Calculated properties

cubic Rh₃Sb [Pm3̄m, no. 221]
functional: WC+SOC
calculated band gap: 0.00 eV

monoclinic BrIP₂Pb₄ [P2/m, no. 10]
functional: PET-MAD-S 1.6 (machine-learned potential)
remark: without LO-TO splitting
top optical phonon: 223 cm⁻¹

monoclinic Cu₂HfSe₃ [C2/m, no. 12]
functional: DFT (PBEsol)
bulk modulus: 56 GPa

orthorhombic SeV [Pnma, no. 62]
functional: DFT (PBEsol)
volume: 15.2 Å³ per atom
experiment: SeV (P63/mmc): volume 16.59 Å³/atom (diffraction)

orthorhombic Ga₄InSb₅ [Imm2, no. 44]
functional: TASK
hole mass (harmonic mean over directions): 0.075 m_e

trigonal AlCo₂Si₂ [P3̄m1, no. 164]
functional: r2SCAN+SOC
density of states within about 0.2 eV of the Fermi level: 0.286 states/eV per atom

trigonal Hf₃Se₅Te [P31m, no. 157]
functional: rev-vdW-DF2
volume: 26.4 Å³ per atom

AuTlI2Br2 [C2/c]
functional: vdW-DF-C09
energy of formation: -0.77 eV per atom

monoclinic NbS₃Te₃Zr₂ [Cm, no. 8]
functional: r2SCAN+D3(BJ)
density: 5.436 g/cm³
mean distance to the nearest neighbour: 2.628 Å
lattice constant a: 19.21 Å
lattice constant b: 3.689 Å
lattice constant c: 6.537 Å
β of the conventional cell: 95.78 °

tetragonal FeRhSi₂ [P4/mmm, no. 123]
functional: hybrid DFT (HSE06)
calculated band gap: 0.00 eV

tetragonal InN₄Sc₂Y [P4/mmm, no. 123]
functional: DFT (r2SCAN)
lattice constant a: 4.659 Å
lattice constant c: 4.668 Å
density: 5.730 g/cm³
mean distance to the nearest neighbour: 2.329 Å
shortest distance from In to its first shell of neighbours: 2.329 Å
longest distance from In to its first shell of neighbours: 2.334 Å

trigonal BGa₃P₃Sb [P3m1, no. 156]
functional: hybrid DFT (HSE06)
bulk modulus: 82 GPa

monoclinic CdMg₂S₃ [Cc, no. 9]
functional: DFT (PBEsol)
highest zone-centre vibration of the computed cell: 345.5 cm⁻¹

rhombohedral Ge₃N₂ [R3̄m, no. 166]
functional: DFT (PBEsol)
calculated band gap: 0.00 eV

ZrTiSnS6 [P3m1]
functional: DFT-LDA
remark: doubtful: it includes the strain energy of another functional's geometry
energy of formation: -1.19 eV per atom

tetragonal As₂Ge₂NbTi [P4mm, no. 99]
functional: BEEF-vdW
volume: 17.1 Å³ per atom